DFT results

| Compound | Space group | System | Theory | Remark | Result | measured |
|---|---|---|---|---|---|---|
| cobalt platinum fluoride (CoPtF₆) | No. 148 | -1.6% biaxial strain in the (10-10) plane | PBEsol | - | largest spin moment on one atom 2.582 μB; energy relative to the unstrained cell 1.682 meV/atom; mean in-plane stress, positive in tension -1.350 GPa | - |
| magnesium cadmium manganese telluride (MgCdMn₄Te₆) | No. 156 | on the lattice of MgCdZn4Te6 | r²SCAN | - | largest spin moment on one atom 4.582 μB | - |
| copper diselenite | No. 15 | - | HISS | not the ground state | largest spin moment on one atom 0.788 μB | ordered moment 0.52 μB (for Cu, at 6 K, by neutron diffraction, on a single crystal) |
| cobalt iron oxide (CoFeO₃) | No. 161 | - | PBEsol | doubtful | largest spin moment on one atom 2.970 μB; hole mass (harmonic mean over directions) 2.214 m_e | - |
| iridium ruthenium platinum oxide (IrRuPt₂O₈) | No. 71 | - | HSEsol | - | largest spin moment on one atom 1.155 μB | - |
| Cu₂MnSiSe₄ | No. 121 | +1.6% biaxial strain in the (001) plane, other dimensions held | r2SCAN+rVV10 | - | largest spin moment on one atom 4.451 μB; energy relative to the unstrained cell 5.223 meV/atom; mean in-plane stress, positive in tension 2.369 GPa | - |
| barium osmium bismuth oxide (Ba₂OsBiO₆) | No. 148 | +1.5% uniaxial strain along [1-100] | rev-vdW-DF2 | not the ground state | largest spin moment on one atom 1.987 μB | - |
| rhombohedral nickel trifluoride | No. 167 | - | optPBE-vdW | - | largest spin moment on one atom 0.810 μB | - |
| chromium silicon telluride | No. 148 | - | r²SCAN | - | largest spin moment on one atom 3.313 μB | ordered moment 2.86 μB (layered rhombohedral, single crystal, for Cr, 2 K, dc magnetization) |
| CuAlF6 | R-3 | - | HSE06 | - | largest spin moment on one atom 1.368 μB | - |
| Ba2LaRuO6 | P-1 | - | MS-B86bl | not the ground state | largest spin moment on one atom 2.037 μB | ordered moment 1.96 μB (powder, for Ru, neutron diffraction) |
| ilmenite NiTiO3 | R-3 | - | PBEsol+U | not the ground state | largest spin moment on one atom 1.787 μB | ordered moment 2.25 μB (powder, for Ni, neutron diffraction) |
| Zr-Al-Mn compound ZrAl₂Mn₃ | No. 123 | - | rev-vdW-DF2+SOC | doubtful: the result may owe much to the strain of another method's geometry | largest spin moment on one atom 2.750 μB | - |
| sodium terbium oxide (NaTbO₂) | No. 141 | +1% biaxial strain in the (001) plane, other dimensions held | LDA (VWN) | - | largest spin moment on one atom 5.885 μB | - |
| Tl₂MnCl₅Br | No. 107 | - | optB88-vdW | - | largest spin moment on one atom 2.827 μB | - |
| Ag2FeSiS4 | Fmm2 | - | HSE06 | - | largest spin moment on one atom 3.562 μB | - |